Computed values

| Compound | Space group | Case | Theory | Remark | Cell volume per atom [Å^3/atom] | experiment |
|---|---|---|---|---|---|---|
| CdHgSSe | No. 156 | - | HSE06 | - | 27.5 | - |
| 27H-SiC | P3m1 | - | r2SCAN+D3(BJ)-ATM | - | 10.3 | SiC (R3m): volume = 10.33 Å³/atom (diffraction) |
| H$_{4}$NiNBr$_{3}$ | No. 173 | - | r2SCAN | - | 16.3 | - |
| NiAs-type ScTe | - | ε$_{biax}$ = -0.5% in the (10-10) plane | r2SCAN | - | 25.6 | - |
| Cu$_{2}$InSn | No. 26 | - | PBEsol | - | 17.4 | - |
| Hg2SeTe | I-42m | - | SevenNet-l3i5+D3(BJ) (machine-learned potential) | - | 32.3 | - |
| GeSi$_{3}$ | No. 115 | - | r2SCAN | - | 20.7 | - |
| Pt$_{2}$Al$_{3}$ | No. 164 | +2.4% uniaxial deformation along [0001] | PET-OMat-S (machine-learned potential) | - | 16.5 | - |
| Ti$_{2}$CoNiSi$_{2}$ | No. 160 | ε$_{biax}$ = +1% in the (0001) plane | r2SCAN+rVV10 | - | 14.5 | - |
| Y$_{6}$Rh$_{2}$Al$_{5}$SnGe$_{4}$ | No. 38 | - | SevenNet-l3i5 (machine-learned potential) | - | 20.1 | - |
| Al$_{2}$CS | No. 122 | - | MS2 | - | 15.2 | - |
| LaIr$_{2}$Zn$_{2}$ | No. 139 | - | r2SCAN | - | 19.0 | - |
| Co$_{2}$CuAl$_{4}$ | No. 12 | - | HSEsol | doubtful | 13.6 | - |
| La$_{2}$SbO$_{2}$ | No. 139 | - | r2SCAN | - | 23.0 | - |
| Nb$_{5}$Se$_{4}$ | No. 87 | +1.5% uniaxial deformation along [100] | r2SCAN | - | 19.0 | - |
| InF | Fm-3m | - | SCAN | - | 20.4 | - |
| Ta$_{2}$NbW$_{5}$ | No. 42 | - | SOGGA | - | 16.2 | - |
| Cu3Sn | P63/mmc | -2.4% biaxial strain in the (11-20) plane | r2SCAN | - | 13.9 | unstrained Cu3Sn (Cmcm): volume = 14.29 Å³/atom (293 K, diffraction) |
| Hf$_{2}$ZrN$_{2}$ | No. 160 | under an applied pressure of 10 GPa | PET-OMat-S (machine-learned potential) | - | 13.5 | - |
| CaB2Se4 | Cccm | - | PBEsol | - | 20.4 | - |
| ilmenite-type ZnTiO$_{3}$ | No. 148 | ε$_{biax}$ = +1% in the (0001) plane | PBEsol | - | 10.4 | - |
| WO$_{3}$ | No. 60 | under an applied pressure of 8 GPa | r2SCAN+SOC | - | 12.1 | WO3 (P21/c) at ambient pressure: volume = 13.22 Å³/atom (diffraction) |
| YSn$_{2}$ | No. 63 | ε$_{biax}$ = -1.2% in the (001) plane | PBEsol | - | 24.9 | - |
| Y$_{4}$AsSb$_{2}$Se | No. 74 | ordered, space group Imma, 62% unlike pairs | PBEsol | - | 26.1 | - |
| CoAsS | Pca21 | - | r2SCAN | - | 14.3 | volume = 14.49 Å³/atom (diffraction) |
| HfRhGa | No. 62 | - | PBEsol | - | 16.3 | - |
| ZrTi$_{3}$C$_{2}$Se$_{2}$ | No. 156 | - | PET-OMat-S (machine-learned potential) | - | 14.3 | - |
| L21 InAg2Pr | - | - | SevenNet-l3i5 (machine-learned potential) | not the ground state | 23.3 | volume = 22.13 Å³/atom (diffraction) |
| IrGe | No. 62 | - | r2SCAN | - | 15.7 | volume = 15.37 Å³/atom (diffraction) |
| GaIn$_{4}$AsSb$_{4}$ | No. 160 | +1.5% uniaxial deformation along [0001] | PBEsol | - | 32.5 | - |
| TaNb$_{2}$BiO$_{10}$ | No. 8 | under an applied pressure of 8 GPa | PBEsol | - | 12.5 | - |
| Sr$_{2}$ScTaO$_{6}$ | No. 123 | - | PBEsol | - | 13.2 | - |